- Ga3Al3N2As4 in P3m1, on the lattice of In3Al3N2As4: r²SCAN mean distance to the nearest neighbour 2.264 Å, mean distance from the Ga site to its first shell of neighbours 2.345 Å
- SrCu2S2 in P-3m1: HSE06 volume 18.9 Å³ per atom
- InAlPBi in Pmc2₁: PBEsol (remark: without LO-TO splitting) top optical phonon 370 cm⁻¹
- beta-Mg₂Si, -2.4% strain applied along the [001] axis: HSE06 volume 20.8 Å³ per atom [experiment: unstrained Mg2Si (Fm-3m): volume 21.34 Å³/atom (diffraction)]
- ScLaO₃ in P2₁/m: r²SCAN lowest optical phonon at the zone centre (negative if imaginary) 103.1 cm⁻¹, mean lattice thermal conductivity at 300 K 5.851 W/(m K), mean lattice thermal conductivity at 300 K with a single isotope of each element 5.853 W/(m K)
- Be₄Hg₂S₃Se₃ in P3m1: vdW-DF3-opt2 volume 19.3 Å³ per atom
- Al₃Y in R3̄m: r²SCAN bulk modulus 83 GPa
- CdPb₅Se₃Te₃ in P3m1: TASK mean electron mass 0.21 electron masses